First-principles data

| formula | space group | system | theory | remark | result | lab value |
|---|---|---|---|---|---|---|
| RhPtCu2Te8 | C2/m | - | WC | - | enthalpy of formation -0.14 eV per atom | - |
| PtBa | P6₃/mmc | - | CHGNet 0.3.0 (machine-learned potential) | - | cell volume per atom 31.6 Å³/atom | volume 30.01 Å³/atom (293 K, diffraction) |
| K3AlP2 | Ibam | +2.4% biaxial strain in the (001) plane | r2SCAN+D4 | doubtful | low-frequency dielectric constant 10.3 | - |
| KGeP | P6₃mc | - | DFT (PBEsol) | doubtful | low-frequency dielectric constant 12.0 | - |
| ZrSnC2 | P3m1 | - | PET-OMAD-S (machine-learned potential) | - | single-crystal elastic constant C44 40.40 GPa; Poisson's ratio νH in the Hill approximation 0.337; longitudinal acoustic velocity (polycrystalline average) 5.812 km/s; polycrystalline shear wave velocity 2.884 km/s; ΘD (elastic) 382.0 K | - |
| ordered Cs₀.₅Na₀.₅InO | Cm | - | DFT (LDA) | - | cell volume per atom 23.2 Å³/atom | - |
| SrSnCl₆ | Fm3̄m | - | DD-RSH-CAM | - | theoretical direct band gap 5.979 eV | - |
| Ga5N2As2Sb | R3m | - | DFT (PBEsol) | - | cell volume per atom 18.9 Å³/atom | - |
| Pb₂AlTaO₆ | Fm3̄m | - | DFT (r2SCAN) | - | cell volume per atom 12.1 Å³/atom | - |
| ordered CuInS₀.₅Te₁.₅ | C2 | - | vdW-DF-cx | doubtful: the gap is so narrow that the bands may be crossed or inverted | theoretical VBM–CBM gap 0.10 eV | - |
| Ta5Rh | Cmmm | - | DFT (r2SCAN) | - | λe-ph 0.467; electron MFP at 300 K 6.001 nm | - |
| ordered Mo₀.₇₅W₀.₂₅O₃ | Pm | - | DFT (r2SCAN) | - | cell volume per atom 14.1 Å³/atom | - |